Simulation summary

1. tetragonal ordered AlP0.5As0.5 [P-4m2], +1.2% uniaxial strain along [001]: HSE calculated bandgap energy 1.88 eV
2. CsRbK2I4 [P2/m], at 1 GPa: HSE calculated bandgap energy 5.01 eV
3. GaAl3As3Bi [Pmm2]: r²SCAN density ρ 4.864 g/cm3, mean nearest-neighbor separation 2.507 Å, unit-cell edge length a 4.130 Å, cell length b 4.132 Å, length of lattice vector c 11.69 Å, ⟨d⟩ from the Bi site to its 4 NNs 2.674 Å
4. BiSb3S6 [Pm]: rVV10 (remark: without LO-TO splitting) ω_max(Γ) 272 cm-1
5. rhombohedral ordered HgSe0.75Te0.25 [R3m], -2.4% biaxial strain in the (11-20) plane: PET-MAD-S 1.6 (machine-learned potential) energy difference ΔE with respect to the unstrained lattice 7.164 meV atom⁻¹, mean in-plane stress σ∥ (positive = tensile) -1.552 GPa
6. monoclinic PbZn3SSe3 [Cm], on the lattice of HgZn3SSe3: r2SCAN50+SOC calculated bandgap energy 3.14 eV
7. orthorhombic MgCu2SiS4 [Pmn21], +1% biaxial strain in the (001) plane: r²SCAN (remark: without LO-TO splitting) ω_max(Γ) 509 cm-1
8. MgScRuCu [F-43m]: GGA-PBEsol elastic stiffness constant C44 65.20 GPa, isotropically averaged Drude plasma energy 2.993 eV, ρ × λ (directional average) 27.91 10⁻¹⁶ Ω m², ν (Hill average) 0.343, isotropic aggregate VP 5.194 km s⁻¹, polycrystalline transverse sound velocity 2.538 km s⁻¹
9. hexagonal RbZnAs [P63/mmc]: PET-OMat-S (machine-learned potential) cell volume per atom 29.6 Å³ per atom
10. trigonal Mg2ZnBi2 [P3m1]: rev-vdW-DF2 near-Fermi-level density of states (DOS, window half-width ≈ 0.2 eV) 0.208 states/eV per atom
11. orthorhombic ordered Ge0.25Si0.75 [Cmcm]: PET-MAD-S 1.6 (machine-learned potential) cell volume per atom 20.7 Å³ per atom
12. orthorhombic Na2CdBr4 [Cmmm]: MACE-MPA-0 (machine-learned potential) lowest optical-branch frequency at the BZ center (negative for an imaginary mode) 47.29 cm-1
13. trigonal Y3PdZn2 [P-3m1]: HSE cell volume per atom 22.5 Å³ per atom
14. In2S [P-3m1]: WC near-Fermi-level density of states (DOS, window half-width ≈ 0.2 eV) 0.298 states/eV per atom, mean magnitude of the group velocity on the Fermi surface 8.382 10⁵ m/s
15. SiSe2 [I-42d], +1.2% biaxial strain in the (001) plane: HSE03 calculated minimum direct band gap 3.335 eV
16. PdCoO2 delafossite, +1.5% uniaxial strain along [0001]: PET-OMat-S (machine-learned potential) (remark: without LO-TO splitting) ω_max(Γ) 662 cm-1; vs measured: unstrained PdCoO2 (delafossite, R-3m): highest zone-centre phonon 730 cm⁻¹ (single crystal)